First-principles data

crystal; symmetry; system; experimental value; method; result
tetragonal AgIn2; I4/mmm; I4/mmm symmetry prior to optimization; -; WC; "DOS within ~0.2 eV of EF 0.435 states/eV per atom; avg. Fermi velocity vF 11.47 10⁵ m/s"
face-centered cubic titanium; -; -; Ti (α (hcp), P63/mmc): bulk modulus 105.1 GPa; EAM (force field); bulk modulus B 99 GPa
orthorhombic Sr2ZrTiO6; Amm2; -; -; HSE06; computed energy band gap 4.40 eV
tetragonal sodium antimonate (NaSbO3); P4/mbm; -; -; MACE-MPA-0 (machine-learned potential); elastic-constant Debye temperature TD 608.2 K
NaN3; C2/m; at 1.5 GPa; NaN3 (R-3m) at ambient pressure: static permittivity 6.4; PBEsol; εs 4.6
orthorhombic TiNiAl; Amm2; uniaxial strain ε = +3% along [010]; -; LDA; net magnetization 0.11 μ_B/atom
hexagonal AgAl; P-6m2; (0001) in-plane biaxial strain of +0.8%; -; PET-OMat-S (machine-learned potential); "total energy per atom referenced to zero strain 0.797 meV atom⁻¹; ⟨σ∥⟩ (tension positive) 0.973 GPa"
MoTe2; -; sheet; -; PBE; electron affinity 3.80 eV
orthorhombic Cr2Mn2O7; Fdd2; -; -; PBE+U; net magnetization 1.09 μ_B/atom
CsCl-type CsI; Pm-3m; -2.4% biaxial strain in the (110) plane; unstrained CsI (Pm-3m): electronic permittivity 3.02, refractive index 1.7 (at 2500 nm); PBE; "lowest zone-center optical phonon frequency (negative if imaginary) 43.78 cm^-1; average high-frequency dielectric constant 3.260; isotropically averaged refractive index n(λ → ∞) 1.806"
Zr3SnO8; R-3; -; -; rigid-ion Morse (force field); volume 11.5 Å³/atom
monoclinic MgZnCl4; C2/m; -; -; LDA; me* 0.42 m0